Calculated properties

Formula, Symmetry, Case, Functional, Result, experiment
scheelite-type SrWO4, -, under biaxial strain of -1.2% in the (110) plane, r²SCAN, volume 14.5 Å³/atom, -
TaZn3, P-6m2, -, HSE06, elastic Debye temperature 303.4 K, -
Ti3NiS6, R-3, +1.6% biaxial strain in the (0001) plane, r²SCAN, volume 17.3 Å³/atom, unstrained Ti3NiS6 (R-3): volume 16.95 Å³/atom (diffraction)
LaFeSi2, Cmcm, -, HISS, density of states within about 0.2 eV of the Fermi level 0.327 states/eV per atom, -
MoSi3C4, Fmm2, Aem2 site ordering, r²SCAN, volume 11.3 Å³/atom, -
VCu3, Pmmn, -, GGA-PBEsol, transverse speed of sound in a polycrystal 2.946 km/s; elastic Debye temperature 432.0 K, -
Ta4VMn5, P4/mmm, -, GGA-PBEsol, density of states within about 0.2 eV of the Fermi level 0.307 states/eV per atom; shear modulus (Hill average) 113.1 GPa; Young's modulus (Hill average) 296.1 GPa; elastic constant C11 495.4 GPa; elastic constant C12 137.5 GPa; elastic constant C13 139.9 GPa, -
Ca2OsBiO6, R-3, under biaxial strain of -2% in the (0001) plane, r²SCAN, volume 13.6 Å³/atom, -